First-principles data

We ran DFT-r2SCAN on Si3GePd2 (F222) and found that its density is 6.646 g/cm³, its mean distance to the nearest neighbour is 2.442 Å, its lattice constant a is 2.866 Å, its lattice constant b is 5.511 Å, its lattice constant c is 23.40 Å and its mean distance from the Pd site to its 10 nearest neighbours is 2.825 Å.

We ran DFT-PBEsol on Fe3Co (Pmm2) and found that its density is 9.589 g/cm³, its mean distance to the nearest neighbour is 2.377 Å, its lattice constant a is 2.424 Å, its lattice constant b is 3.846 Å, its lattice constant c is 4.207 Å and its mean distance from the Fe site to its 12 nearest neighbours is 2.403 Å.

We ran DFT-PBEsol on A15 Nb3Sb ((001) biaxial strain, ε = -1.6%) and found that its density is 9.465 g/cm³, its mean distance to the nearest neighbour is 2.663 Å, its shortest distance from Nb to its first shell of neighbours is 2.560 Å, its longest distance from Nb to its first shell of neighbours is 3.220 Å and its strain normal to the (001) plane is 1.166 %. In experiments on unstrained Nb3Sb (β-W, Pm-3n), the density is 9.126 g/cm³.

We ran DFT-r2SCAN on BaSnTi2O7 (Imma) and found that its density is 5.630 g/cm³, its mean distance to the nearest neighbour is 2.021 Å, its lattice constant a is 6.910 Å, its lattice constant b is 7.366 Å, its lattice constant c is 10.75 Å and its mean distance from the Sn site to its 2 nearest neighbours is 1.984 Å.

We ran DFT-PBEsol on Zr3C2N (P-31m) and found that its density is 6.947 g/cm³, its mean distance to the nearest neighbour is 2.309 Å, its lattice constant a is 5.619 Å and its lattice constant c is 5.449 Å.

We ran DFT-PBE on Cd2Sb2O7 (cadmium pyroantimonate) (C2/m) and found that its density is 5.367 g/cm³, its mean distance to the nearest neighbour is 1.980 Å, its lattice constant a is 6.670 Å, its lattice constant b is 9.927 Å, its lattice constant c is 5.477 Å and its β of the conventional cell is 97.93 °.

When TaVC2 (R-3m) is calculated with DFT-PBEsol, the density is 10.68 g/cm³, the mean distance to the nearest neighbour is 2.134 Å, the lattice constant a is 3.055 Å, the lattice constant c is 14.77 Å and the mean distance from the V site to its 6 nearest neighbours is 2.116 Å.

We ran DFT-PBE on Li2HOCl (Pnma) and found that its density is 1.459 g/cm³, its mean distance to the nearest neighbour is 1.644 Å, its lattice constant a is 9.789 Å, its lattice constant b is 5.462 Å, its lattice constant c is 5.647 Å and its mean distance from the Cl site to its 5 nearest neighbours is 2.420 Å.

We ran DFT-PBEsol on L12 CuAu3 and found that its density is 17.04 g/cm³, its mean distance to the nearest neighbour is 2.825 Å, its lattice constant a is 3.996 Å and its mean distance from the Cu site to its 12 nearest neighbours is 2.825 Å. Experimentally, it has a = 4.088 Å (diffraction).

We ran DFT-PBEsol on Ru6AgNi (P-6m2) and found that its density is 12.01 g/cm³, its mean distance to the nearest neighbour is 2.623 Å, its lattice constant a is 5.381 Å, its lattice constant c is 4.263 Å and its mean distance from the Ru site to its 12 nearest neighbours is 2.667 Å.

We ran DFT-PBEsol on YP (Fm-3m) and found that its density is 4.529 g/cm³, its mean distance to the nearest neighbour is 2.801 Å, its lattice constant a is 5.602 Å and its mean distance from the P site to its 6 nearest neighbours is 2.801 Å. Experiment gives it a density of 4.32 g/cm³ (X-ray) and a = 5.661 Å (X-ray diffraction).

When ZrTiCrN3 (P3m1) is calculated with DFT-PBEsol (remark: not the ground state), the density is 6.588 g/cm³, the mean distance to the nearest neighbour is 2.113 Å, the lattice constant a is 3.066 Å, the lattice constant c is 7.219 Å and the mean distance from the Cr site to its 6 nearest neighbours is 2.070 Å.

When Ni12LiAl3 (P4/mmm) is calculated with DFT-PBE, the density is 7.311 g/cm³, the mean distance to the nearest neighbour is 2.507 Å, the lattice constant a is 3.567 Å, the lattice constant c is 14.14 Å and the mean distance from the Li site to its 12 nearest neighbours is 2.501 Å.

When PbSi3C3Sn (P3m1) is calculated with DFT-PBE, the density is 5.631 g/cm³, the mean distance to the nearest neighbour is 2.041 Å, the lattice constant a is 3.242 Å, the lattice constant c is 14.45 Å and the mean distance from the Pb site to its 4 nearest neighbours is 3.139 Å.

When Hf2ZrNbSi4 (Pmm2) is calculated with DFT-PBEsol, the density is 8.031 g/cm³, the mean distance to the nearest neighbour is 2.656 Å, the lattice constant a is 3.766 Å, the lattice constant b is 7.500 Å, the lattice constant c is 4.783 Å and the mean distance from the Nb site to its 12 nearest neighbours is 2.910 Å.

We ran DFT-PBEsol on Fe2Tl (Cmmm) (remark: not the ground state) and found that its density is 11.82 g/cm³, its mean distance to the nearest neighbour is 2.569 Å, its lattice constant a is 4.246 Å, its lattice constant b is 7.411 Å, its lattice constant c is 2.821 Å and its mean distance from the Tl site to its 14 nearest neighbours is 2.834 Å.

We ran DFT-PBE on SrAl2SnO6 (R3) and found that its density is 5.344 g/cm³, its mean distance to the nearest neighbour is 1.977 Å, its lattice constant a is 5.288 Å, its lattice constant c is 13.72 Å and its mean distance from the Sr site to its 6 nearest neighbours is 2.530 Å.

When Y2Mo2O7 pyrochlore is calculated with DFT-PBEsol, the density is 6.009 g/cm³, the mean distance to the nearest neighbour is 2.068 Å, the lattice constant a is 10.21 Å and the mean distance from the Y site to its 8 nearest neighbours is 2.392 Å. Experimentally, Y2Mo2O7 (Fd-3m) has a = 10.23 Å (diffraction).

When CuB2I8 (P-3m1) is calculated with PBE+D3(BJ), the density is 4.865 g/cm³, the mean distance to the nearest neighbour is 2.297 Å, the lattice constant a is 7.548 Å, the lattice constant c is 7.613 Å and the mean distance from the Cu site to its 6 nearest neighbours is 2.834 Å.

We ran DFT-PBEsol on B2 iron monoaluminide and found that its density is 5.968 g/cm³, its mean distance to the nearest neighbour is 2.465 Å, its lattice constant a is 2.846 Å and its mean distance from the Fe site to its 8 nearest neighbours is 2.465 Å. When it is measured, the density is 5.56 g/cm³ and a = 2.903 Å (CsCl type).

We ran DFT-PBE on EuNaInHg (P4/nmm) and found that its density is 7.229 g/cm³, its mean distance to the nearest neighbour is 3.306 Å, its lattice constant a is 5.332 Å, its lattice constant c is 7.924 Å and its mean distance from the Eu site to its 14 nearest neighbours is 3.541 Å.

When In2GaAlSe6 (R3) is calculated with DFT-PBE, the density is 5.504 g/cm³, the mean distance to the nearest neighbour is 2.612 Å, the lattice constant a is 6.750 Å, the lattice constant c is 18.35 Å and the mean distance from the Se site to its 4 nearest neighbours is 2.713 Å.

We ran DFT-PBE on Pb2HfTiO6 (P4mm) and found that its density is 8.797 g/cm³, its mean distance to the nearest neighbour is 2.053 Å, its lattice constant a is 5.677 Å and its mean distance from the Hf site to its 5 nearest neighbours is 2.067 Å.

We ran DFT-PBE on Sr2HfZrO6 (P4/mcc) and found that its density is 6.381 g/cm³, its mean distance to the nearest neighbour is 2.201 Å, its lattice constant a is 5.799 Å and its lattice constant c is 8.372 Å.